Q: What does r²SCAN, of the electrons alone, at long wavelengths give for orthorhombic I2La2O8 in Pca21?
A: The optical refractive index is 2.066 and the linear birefringence is 0.073.

Task: estimate the r2SCAN meta-GGA result for hexagonal B4BeMo in P-6m2.
Answer: computed E_gap 0.00 eV

Task: estimate the r2SCAN meta-GGA result for Co2FeO6 in C2/m (remark: the magnetic order is undecided).
Answer: net magnetization 0.00 Bohr magnetons per atom

Task: estimate the r²SCAN+rVV10 result for Li5Al6F4 in P-3m1.
Answer: net magnetization 0.00 Bohr magnetons per atom

Q: What does r²SCAN+rVV10 give for monoclinic Bi3Br3S in P21/m?
A: The cell volume per atom is 34.0 A^3/atom.

Q: What does r2SCAN meta-GGA give for hexagonal sodium iodide in P63/mmc?
A: The density ρ is 3.03 g/cm³ and the E_coh is 2.60 eV per atom.
Experiment gives NaI (Fm-3m) a density of 3.67 g/cm³ (undoped) and a cohesive energy of 120.2 kcal/mol, or 2.606 eV per atom (experimental atomization energy per formula unit).

Q: What does r²SCAN+rVV10 give for tetragonal hypochlorous anhydride in I41/amd?
A: The E_form is 0.13 eV per atom.

Task: estimate the r2SCAN meta-GGA result for monoclinic Cl6Cs2InK in C2/m.
Answer: density ρ 3.18 g/cm³, energy relative to competing phases -5 meV per atom and E_coh 3.24 eV per atom

Task: estimate the r2SCAN meta-GGA result for orthorhombic tellurium(IV) oxide in P212121.
Answer: electronic part of the relative permittivity (εel) 4.79
Experimentally, TeO2 (alpha, tetragonal paratellurite, P41212) has an electronic permittivity of 5.38 (single crystal, along c, 300 K, FT-IR reflectance).

Q: What does r2SCAN meta-GGA give for cubic nickel diantimonide in Pa-3?
A: The density ρ is 8.13 g/cm³, the E_coh is 3.40 eV per atom and the total density of states (TDOS) at EF is 0.289 per eV per atom.
Measurements on NiSb2 (nisbite, Pnnm) find a density of 8 g/cm³ (calculated from X-ray cell).

Q: What does r2SCAN meta-GGA give for TmCuO3 in R3c?
A: The E_form is -2.27 eV per atom.

Task: estimate the PBE, from the optical spectrum result for orthorhombic Na4Sb3Sn in Pmm2 (wavelength: 633, thickness: 10).
Answer: Drude plasma frequency 2.98 eV

Task: estimate the r2SCAN meta-GGA result for hexagonal PdPrZn4 in P-6m2.
Answer: cell volume per atom 17.6 A^3/atom

Q: What does r2SCAN meta-GGA give for ZrSn(BO3)2 in R-3?
A: The cell volume per atom is 12.2 A^3/atom.

Task: estimate the r2SCAN meta-GGA result for cubic BiNb7 in Pm-3.
Answer: cell volume per atom 18.9 A^3/atom

Q: What does r2SCAN meta-GGA give for tetragonal BrInSeSn in P4/nmm?
A: The electron DOS mass is 0.85 m_e, the m*e along the lightest axis is 0.14 m_e, the effective electron mass mn* in the direction of largest mass is 3.03 m_e, the CB to CB+1 separation ΔE at the CBM k-point is 0.85 eV, the density of states effective mass of holes mdh is 1.58 m_e and the effective hole mass mh* along the direction of smallest mass is 0.48 m_e.

Q: What does derived from G0W0@r²SCAN give for tetragonal ordered Cd0.5Zn0.5GeAs2 in I-4 (start: r²SCAN)?
A: The computed absolute difference between the G0W0 band gap and 0.8 eV is 0.18 eV.

Task: estimate the r²SCAN+rVV10 result for rhombohedral magnesium nitride chloride in R-3m.
Answer: VB1–VB2 splitting at the VBM 0.00 eV, minimum energy separation to the next conduction band for states near the CBM 2.84 eV, minimum splitting between the top two valence bands near the VBM 0.00 eV and limited electron density-of-states effective mass 0.27 m_e

Q: What does Boltzmann equation in r²SCAN, with In's mass set to 45 give for rhombohedral InNaS2 in R-3m (temperature: 300, mass of: In, mass: 45.0)?
A: The orientation-averaged phonon thermal conductivity at room temperature from the Boltzmann transport equation using r²SCAN and a modified mass for one element is 3.73 W/(m K), the r2SCAN Boltzmann-transport lattice thermal conductivity κl along the best-conducting direction at room temperature after mass substitution on one element is 4.49 W/(m K), the lattice thermal conductivity along the least conductive direction at room temperature (BTE, r2SCAN, one element's atomic mass modified) is 2.20 W/(m K), the ratio of maximum to minimum directional lattice thermal conductivity at room temperature from the Boltzmann transport equation with r2SCAN and an altered atomic mass for one element is 2.04, the r2SCAN BTE isotope-pure κph at room temperature, averaged over directions, with one element assigned a different mass is 3.74 W/(m K) and the mean relative phonon linewidth at room temperature (BTE, r2SCAN, one element's mass changed) is 2.9 %.

Task: estimate the GGA-PBEsol result for YAlSi3 in Imma.
Answer: cell volume per atom 17.0 A^3/atom

Task: estimate the r²SCAN+rVV10 result for MgAl2As2Te2 in P-3m1.
Answer: cell volume per atom 26.2 A^3/atom

Task: estimate the r2SCAN meta-GGA result for LaPd2As2 in I4/mmm.
Answer: ħω_p (r²SCAN) 4.14 eV, line resistivity at 8 nm linewidth and 300 K (square cross-section, r2SCAN) 44.7 μΩ-cm, phonon-limited resistivity at 77 K from the Ziman formula (r2SCAN) 9.02 μΩ-cm, phonon-limited (1/ρ)(dρ/dT) at room temperature from r2SCAN 0.34 % per K, r2SCAN Drude scattering time τ at room temperature 6.9 fs and electrical resistivity anisotropy ratio (max/min) 1.67

Q: What does r²SCAN+rVV10 give for RbSnI3 in Pm-3m?
A: The net magnetization is 0.00 Bohr magnetons per atom.

Task: estimate the r2SCAN meta-GGA result for NbMo3Re4 in Im-3m.
Answer: density ρ 15.11 g/cm³, E_coh 6.71 eV per atom and total density of states (TDOS) at EF 0.80 per eV per atom

Q: What does PBE, from the optical spectrum give for tetragonal InY2Zn2 in P4/mbm (wavelength: 300, thickness: 10)?
A: The Drude plasma frequency is 3.58 eV.

Task: estimate the r2SCAN meta-GGA result for orthorhombic BeCuPt in Cmcm.
Answer: E_form -0.46 eV per atom

Task: estimate the r²SCAN+rVV10 result for monoclinic Bi2Se4Sn in C2/m (remark: without LO-TO splitting).
Answer: highest Γ-point phonon frequency 164 cm-1

Task: estimate the r²SCAN+rVV10 result for orthorhombic ordered Cs0.5Rb0.5PdTe2 in C2221.
Answer: net magnetization 0.00 Bohr magnetons per atom

Task: estimate the r2SCAN meta-GGA result for Sr4Zr3(CN2)10 in P2221.
Answer: density ρ 2.80 g/cm³, energy relative to competing phases 21 meV per atom and E_coh 6.07 eV per atom

Q: What does r²SCAN with the coupling to phonons give for hexagonal AlB6Mg2 in P6/mmm?
A: The γ (r2SCAN) is 4.79 mJ/(mol K²).

Q: What does HSE06 hybrid DFT give for rhombohedral HfLi8O6 in R-3?
A: The computed minimum direct energy gap is 7.43 eV, the density ρ is 4.18 g/cm³ and the energy relative to competing phases is 1 meV per atom.

Q: What does r²SCAN, of the electrons alone, at long wavelengths give for monoclinic calcium thiocyanate in C2/c?
A: The optical refractive index is 1.873 and the linear birefringence is 0.338.